Calculated properties

Formula	Space group	Case	Functional	Remark	Average volume per atom [Å^3/atom]	measured
Tl2SBr6	Fm-3m	-	DFT-LDA	-	27	-
NiPd3In2	P-3m1	-	PET-OMat-S (machine-learned potential)	-	16	-
V3Ge2Sn	P3m1	-	DFT (PBEsol)	doubtful	19	-
Mg2ScAu	P4mm	-	DFT (PBEsol)	-	20	-
Hf4Ni	I4/m	at 6 GPa	HSE06 hybrid DFT	-	19	-
RbLiCdTe2	I-4m2	-	DFT (PBEsol)	-	31	-
SiSb2Se4	R-3m	-	r2SCAN+rVV10	-	25	-
NaCdP	P-6m2	-	DFT-LDA	-	23	-
rock-salt PbS	-	+1% biaxial strain parallel to (111)	r2SCAN0	-	27	unstrained PbS (Fm-3m): volume 25.86 Å³/atom (120 K, diffraction)
CrB-type SrSi	-	-	HISS	-	27	volume 27.64 Å³/atom (diffraction)
ordered Cs0.5Rb0.5Mg0.5Cd0.5P	Pmm2	-	DFT (PBEsol)	-	27	-
AgTlTe	Cmcm	-	DFT (PBEsol)	-	27	AgTlTe (Pnma): volume 27.63 Å³/atom (diffraction)
ordered Ba2SnSe0.5S3.5	P1	-	DFT (PBEsol)	-	29	-
Cs2InSb	Amm2	-	DFT (PBEsol)	-	47	-
akimotoite (MgSiO3)	-	uniaxial strain ε = +1.5% along [0001]	rigid-ion Morse (force field)	-	9	unstrained MgSiO3 (R-3): volume 8.75 Å³/atom (diffraction)
B3P2Sb	P3m1	+1% biaxial strain parallel to (0001)	PET-OMat-S (machine-learned potential)	-	14	-